Computed values

With PBEsol, we obtain for Ag2 Ni1 Ru1 in Fm-3m, #225 a volume per atom of 14.6 A^3/atom. With PET-OMat-S (machine-learned potential), we obtain for TiNiB4 in Cmmm a formation energy per atom of -0.44 eV atom⁻¹. With PET-OMat-S (machine-learned potential), we obtain for Co4 Sc1 Zn1 in F-43m, #216 an incompressibility of 130 GPa. In the lab, WSe2 (P63/mmc) shows a smallest direct gap of 1.69 eV (as the energy of the A exciton, extrapolated to 0 K, by reflectance contrast spectroscopy, on a flake 20 nm thick). With r²SCAN+D3(BJ), we obtain for 3R-WSe2 in R3m (+1% biaxial strain in the (0001) plane) a calculated minimum direct band gap of 1.561 eV.